DFT results

crystal & symmetry & case & method & remark & result & experimental value \\
\hline
PdTeO$_4$ & C2/c & - & GGA-PBEsol & - & crystal density 5.079 g cm⁻³; nearest-neighbor distance averaged over all atoms 1.936 Å; lattice parameter along the a axis 8.475 Å; lattice parameter c 6.504 Å; lattice angle β of the conventional cell 92.70 degrees; mean bond length between the Te site and its 4 nearest neighbours 1.939 Å & - \\
LaCuO$_2$ & P6$_3$/mmc & - & WC & without LO-TO splitting & highest Γ-point phonon frequency 700 cm^-1 & LaCuO2 (3-layer polytype, R-3m): highest zone-centre phonon = 652 cm⁻¹ (powder, Raman) \\
Pd$_2$Sn$_3$ & P-3m1 & lattice fixed to that of Pd$_2$Ga$_3$ & r²SCAN & - & nearest-neighbor distance averaged over all atoms 2.537 Å; average Sn-site bond length (first coordination sphere) 2.767 Å & - \\
CGeSi$_6$ & Cm & - & r²SCAN & - & average DOS within approximately ±0.2 eV of the Fermi level 0.033 states/eV per atom & - \\
LaLuAg2Cu2Zn6 & Imm2 & -0.8% biaxial strain in the (010) plane & HSE & - & average DOS within approximately ±0.4 eV of the Fermi level 0.386 states/eV per atom; elastic strain energy 1.147 meV atom⁻¹; average in-plane normal stress (+ tensile, − compressive) -1.285 GPa & - \\
YSc3In2N6 & P2/m & - & rVV10 & - & effective mass of electrons 0.23 m₀ & - \\
ordered MgSe$_{0.5}$Te$_{0.5}$ & R-3m & -0.8% (0001) biaxial strain & GLLB-SC & - & calculated E$_g$^dir 2.621 eV & - \\
AcCuOTe & P4/nmm & -1% (001) biaxial strain & r²SCAN & - & strain component in the direction normal to (001) 1.283 % & - \\
SiO2 & R32 & - & GLLB-SC & - & calculated bandgap energy 10.28 eV & SiO2 (α-quartz, P3121): band gap = 8.9 eV \\
CsK$_2$LaI$_6$ & R3 & - & HSE & - & calculated bandgap energy 4.75 eV & - \\
MgCdSeS & I4$_1$md & - & GGA-PBEsol & - & bulk modulus 74 GPa & - \\
TaMnRh2 & P4/mmm & - & GGA-PBEsol & - & elastic stiffness coefficient c$_{12}$ 158.2 GPa; elastic stiffness coefficient c$_{13}$ 202.8 GPa; elastic stiffness coefficient c$_{33}$ 420.9 GPa; elastic stiffness coefficient c$_{44}$ 156.5 GPa; largest single-site spin moment (m$_{max}$) 2.351 μB; Poisson's ratio (Voigt–Reuss–Hill average) 0.283 & - \\
Sb$_2$S$_2$Te & R-3m & - & HSE06+D3(BJ) & - & calculated bandgap energy 1.11 eV & - \\
WCuAl & P3112 & - & HISS+SOC & - & calculated bandgap energy 0.00 eV & - \\
Sc$_3$CoIn$_2$ & P4/mmm & +1.2% (110) biaxial strain & GGA-PBEsol & - & magnetic moment 0.05 μ_B/atom & - \\
LaPtAsO$_6$ & P312 & - & LDA & - & static relative permittivity 13.8 & - \\